Calculated properties

Formula, Space group, System, Method, Remark, Highest optical phonon frequency at Γ [cm-1], experiment
Y2HfSiO7, No. 8, -, MACE-MPA-0 (machine-learned potential), without LO-TO splitting, 903, -
trigonal Te, -, under biaxial strain of -2.4% in the (0001) plane, r2SCAN+D3(BJ), without LO-TO splitting, 134, unstrained Te (P3221): highest zone-centre phonon 142 cm⁻¹ (Raman)
TaVWC2, No. 160, -, PET-OMAD-S (machine-learned potential), without LO-TO splitting, 703, -
MgZnPI, -, "atomically thin sheet, uniaxial strain ε_yy = +1%, y in-plane and ⊥ shortest lattice vector", MACE-MPA-0+D3(BJ) (machine-learned potential), without LO-TO splitting, 380, -